Computed values

Experimentally, SiO2 (P3221) has a formation enthalpy of -910.4 kJ/mol (α-quartz, single crystal, 298 K). LDA predicts that alpha-quartz silica (space group P3₂21, trigonal) (remark: doubtful: it includes the strain energy of another functional's geometry) has an E_f of -3.15 eV/atom.
r²SCAN predicts that trigonal YbGeP₂ (space group P3m1, trigonal) (at 4 GPa) has a DOS within ~0.2 eV of EF of 0.422 states/eV per atom and a Fermi velocity averaged over the Fermi surface of 4.307 10⁵ m/s.
LDA predicts that monoclinic HfZrC₂ (space group Cm, monoclinic) (remark: doubtful: it includes the strain energy of another functional's geometry) has an E_f of -0.96 eV/atom.
When unstrained EuTiO3 (Pm-3m) is measured, the volume is 11.91 Å³/atom (diffraction). PBEsol gives cubic europium titanate (space group Pm-3m, cubic) (+1% biaxial strain in the (001) plane) a V/N of 11.8 Å³ per atom.
MACE-MPA-0+D3(BJ) (machine-learned potential) predicts that cubic PbCaHfSnO₆ (space group F-43m, cubic) has a V/N of 13.6 Å³ per atom.
PET-OMat-S+D3(BJ) (machine-learned potential) predicts that monoclinic ZrSn₃S₃Se₅ (space group Pm, monoclinic) has a lowest zone-centre optic mode frequency (negative when imaginary) of 26.28 cm^-1.
PBEsol gives rhombohedral Mg₂SnHfO₆ (space group R3, rhombohedral) a conduction-band effective mass of 0.40 m₀.
PBE predicts that rhombohedral hafnium silicate (space group R-3m, rhombohedral) (-1.5% biaxial strain in the (0001) plane) (remark: doubtful) has a hole conductivity effective mass (directional harmonic mean) of 2.005 m₀.
Measurements on HgO (Imm2) find a volume of 16.13 Å³/atom (diffraction). PBE gives cubic mercuric oxide (space group F-43m, cubic) a V/N of 18.7 Å³ per atom.
r²SCAN predicts that tetragonal Mo₂Al (space group I4/mmm, tetragonal) (on the lattice of Cr2Al) has a DOS within ~0.2 eV of EF of 0.932 states/eV per atom and a Fermi velocity averaged over the Fermi surface of 3.315 10⁵ m/s.
rigid-ion Morse (force field) gives tetragonal MgZnO₂ (space group P4/mmm, tetragonal) (-1.5% biaxial strain in the (001) plane) (remark: without LO-TO splitting) a highest-frequency Γ mode without LO–TO splitting of 662 cm^-1.
Experiment gives PbSnS2 (Pnma) an optical gap of 1.05 eV. LDA (VWN) gives rhombohedral PbSnS₂ (space group R-3m, rhombohedral) a computed bandgap of 0.00 eV.